Computed values

Within PET-OMat-S (machine-learned potential), FeAuSi2 [Pmn21] is found to have a bulk modulus of 144 GPa.

Within DFT (PBE), AlYO$_3$ [R-3] is found to have a hole mass (harmonic mean over directions) of 1.769 m_e.

Within DFT (PBEsol), tetragonal ZrSrO$_3$ is found to have a volume of 14.0 Å³ per atom. When ZrSrO3 (Pnma) is measured, the volume is 13.79 Å³/atom (diffraction).

A sheet of Sn2Ge2S3Te was studied in rev-vdW-DF2, where its calculated band gap equals 0.38 eV.

Within PET-MAD-S 1.6 (machine-learned potential), ZrBaSb$_6$ [C2/m] (remark: without LO-TO splitting) is found to have a highest zone-center phonon of 185 cm⁻¹.

SnGeSi$_6$ [P1] (P1 chemical order, 56% hetero-pairs) was studied in PBE0@PBE, where its calculated band gap equals 1.51 eV.

Na$_6$O$_2$BrI [P4/mmm] was studied in DFT (PBE), where its formation energy equals -1.36 eV per atom.

Within DFT (PBEsol), InSn$_2$N [P6$_3$/mmc] (using the Ti$_2$InN cell parameters) is found to have a mean distance to the nearest neighbour of 2.354 Å and a mean distance from the Sn site to its 3 nearest neighbours of 2.216 Å.

GaTlTeSe [Amm2] was studied in HSE06@PBE, where its calculated band gap equals 0.76 eV.

NbTa$_5$N$_3$ [Cm] was studied in DFT (PBE), where its density of states within about 0.2 eV of the Fermi level equals 0.355 states/eV per atom.

VTa$_2$Si$_6$ [C222] was studied in optB88-vdW (remark: doubtful: it includes the strain energy of another functional's geometry), where its formation energy equals -0.33 eV per atom.

Within PBE+D3(BJ), AlAgTe$_2$ [Amm2] (at a pressure of 0.5 GPa) is found to have a volume of 25.7 Å³ per atom. As measured, AlAgTe2 (I-42d) at ambient pressure has a volume of 29.31 Å³/atom (diffraction).